Simulation summary

Task: estimate the PBE0 result for lithium bromide (F$\bar{4}$3m).
Answer: computed band gap E$_g$ 6.75 eV
In experiments on LiBr (NaCl structure, Fm-3m), the band gap is 7.6 eV.

Task: estimate the HSE06@PBE result for GaBAs$_2$ (P$\bar{4}$m2).
Answer: computed band gap E$_g$ 0.98 eV

Q: What does DFT (PBEsol) give for sulvanite Cu3NbTe4 (P-43m)?
A: The computed band gap E$_g$ is 0.88 eV.

Task: estimate the HSE06@PBE result for rutile tin dioxide.
Answer: computed band gap E$_g$ 2.70 eV
When it is measured, the band gap is 3.6 eV (300 K, optical).

Task: estimate the GW (G₀W₀@PBE) result for antifluorite Li2Se (Fm-3m) (-0.8% uniaxial strain along [001]).
Answer: computed band gap E$_g$ 4.35 eV

Q: What does GW (G₀W₀@PBEsol) give for NaCl-type strontium selenide (-0.75% uniaxial strain along [001])?
A: The computed band gap E$_g$ is 3.39 eV.
In experiments on unstrained SrSe (NaCl type, Fm-3m), the band gap is 3.81 eV (single crystal, 2 K, indirect, X conduction band to Gamma valence band).

Q: What does revTPSS give for hcp zinc?
A: The computed band gap E$_g$ is 0.00 eV.
In experiments on it, the band gap is 0 eV (a metal, no gap).

Task: estimate the DFT (PBEsol) result for AgPd$_3$ intermetallic (Pm$\bar{3}$m).
Answer: computed band gap E$_g$ 0.00 eV